DFT results

Crystal	Symmetry	System	Functional	Remark	Result	expt.
Zn3SSeTe	Imm2	(100) surface, 10.1 Å film	HSE	-	theoretical smallest direct gap 2.412 eV	-
(11-20) Cs5CuBi2 surface	R-3m	9.7 Å film	HISS+SOC	doubtful: the gap is so narrow that the bands may be crossed or inverted	theoretical smallest direct gap 0.147 eV	-
(110) monoclinic wolframite ScNbO4 surface	-	11.0 Å film	HSE12s	-	theoretical smallest direct gap 4.634 eV	ScNbO4 (P2/c): optical gap = 4.8 eV (from a fit with excitons, not a Tauc plot, at room temperature, by diffuse reflectance, on a powder)
HgGeSe	P21/m	(100) surface, 3.9 Å film	HSE	-	theoretical smallest direct gap 1.717 eV	-
(110) Li3SbO4 surface	P2/c	7.6 Å film	EV93	-	theoretical smallest direct gap 1.885 eV	-
(001) Cs2CaF4 surface	I4/mmm	7.4 Å film	HSE	-	theoretical smallest direct gap 6.872 eV	-
(010) Cs2Cd2OSe2 surface	C2/m	8.7 Å film	HSE	-	theoretical smallest direct gap 2.492 eV	-
SiSn	P-3m1	(10-10) surface, 11.0 Å film, hydrogen-capped	HSE	-	theoretical smallest direct gap 1.426 eV; surface formation energy with respect to the bulk and H2 molecules 0.236 J/m²	-